DFT results

formula, space group, system, functional, remark, result, expt.
IrSeTe, #146, "V_Se^{×} center (site 2 of 2), 24-atom supercell", PBE, -, mean outward shift of the defect site's first shell of neighbours 0.004 Å; largest shift of a host atom 0.354 Å, -
TiSiO4, #30, "vanadium-for-titanium substitution, substituted fraction x = 1/4", PBE, -, lattice constant a 4.769 Å; lattice constant b 4.377 Å; lattice constant c 5.213 Å; mean distance from the doped site to its 6 nearest neighbours 1.942 Å; change in volume per atom -0.619 %, -
tantalum niobium vanadium carbide (Ta4NbVC4), #12, -, LDA, -, density of states within about 0.4 eV of the Fermi level 0.381 states/eV per atom, -
indium gallium phosphide (In3GaP4), #38, "Se_P center (next to 2 Ga and 2 In), 1-in-16 doping, with +2.25% equibiaxial strain parallel to (001)", PET-OMat-S (machine-learned potential), -, substitution energy -0.38 eV, -
lanthanum lutetium oxide (LaLuO3), #156, "(11-20) surface, film thickness 5.6 Å", PBE, -, calculated band gap 2.64 eV, "LaLuO3 (Pnma): optical gap = 5.6 eV (at an unstated temperature, on a single crystal)"
indium gallium aluminum nitride (In2GaAlN4), #6, "H_i^{×} center, pure-element reservoirs, 32-atom supercell", PBEsol, doubtful: it includes the strain energy of another functional's geometry, defect formation energy 1.20 eV, -
δ-HfN, -, "(001) surface, film thickness 4.5 Å", PBE, -, work function 2.85 eV, HfN (Fm-3m): work function = 3.7 eV
RbO, Immm, "(100) surface, 8.3 Å film", PBE, -, electron affinity 0.97 eV, -